Computed values

Compound & Symmetry & System & measured & Method & Remark & Result \\
\hline
MgBaTe2O7 & Ama2, #40 & bismuth atom occupying a tellurium lattice site (Bi_Te) (4-fold site), substitution level 1/12 & - & MS1 & - & net spin magnetisation per cell 1 μB; largest atomic spin magnetic moment 0.159 μB \\
wolframite-type gallium tantalate & - & hydrogen atom occupying an oxygen lattice site (H_O) (next to 2 Ga and 1 Ta), substitution level 1/16 & - & r²SCAN & - & length of lattice vector a 4.583 angstrom; lattice constant b 5.563 angstrom; c-axis lattice parameter 4.997 angstrom; average distance from the impurity site to the 3 nearest atoms 2.040 angstrom; change in cell volume per atom 0.152 % \\
In15HfPt24 & P-6m2, #187 & - & - & optB86b-vdW & - & DOS within ~0.4 eV of EF 0.253 states/eV per atom \\
Ga2Au2Y (100) surface & P4/nmm, #129 & 6.4-Å-thick slab & - & r²SCAN & - & surface formation energy 1.15 J/m2 \\
Zn5Pd6Hf & Cmmm, #65 & neutral palladium vacancy defect (v_Pd) (next to 2 Hf, 4 Pd and 6 Zn), 36-atom supercell, referenced to the pure elements & - & PET-MAD-S 1.6 (machine-learned potential) & - & defect formation enthalpy ΔHf 1.98 eV \\
Al8CuPt2Ru & P422, #89 & neutral antisite ruthenium on the platinum sublattice (Ru_Pt) (next to 8 Al and 2 Cu), 24-atom supercell & - & r²SCAN & - & DOS within ~0.4 eV of EF 0.386 states/eV per atom \\
MoTi (010) surface & Pmmn, #59 & 4.4-Å-thick slab & - & EAM (force field) & - & surface formation energy 1.72 J/m2 \\
Sn2Ni4CaSr & P-6m2, #187 & neutral strontium vacancy defect (v_Sr), 32-atom supercell, referenced to the pure elements & - & HSE & doubtful: it includes the strain energy of another functional's geometry & defect formation enthalpy ΔHf 3.08 eV \\
BaAuIn2Ge & I4mm & neutral In-on-Au antisite, 25-atom cell & - & GGA-PBEsol & - & DOS within ~0.4 eV of EF 0.326 states/eV per atom \\
GaY2Si2 & Immm, #71 & - & - & GGA-PBEsol & - & elastic-constant Debye temperature TD 405.6 K \\
Sc2SbTe & R3m, #160 & neutral scandium vacancy defect (v_Sc) (site 1 of 2), 28-atom supercell, referenced to the pure elements & - & GGA-PBEsol & - & defect formation enthalpy ΔHf 1.95 eV \\
Os2Gd & P6_3/mmc, #194 & - & volume = 18.05 Å³/atom (diffraction) & r²SCAN & - & volume 18.1 Å³ per atom \\
WNbB & Cmcm, #63 & - & - & PET-OMAD-S (machine-learned potential) & without LO-TO splitting & maximum zone-center phonon frequency (no LO-TO splitting) 588 1/cm \\
RhCu4Zn5 & P4/mmm & - & - & rev-vdW-DF2 & - & calculated energy gap 0.00 eV \\
BaSrSn4O6 & Amm2 & - & - & MACE-MPA-0 (machine-learned potential) & - & elastic-constant Debye temperature TD 237.3 K \\
USb (uranium antimonide) & Fm-3m, #225 & (001) face, 12.2-Å-thick slab & - & PBEsol+SOC & - & electron work function 4.14 eV \\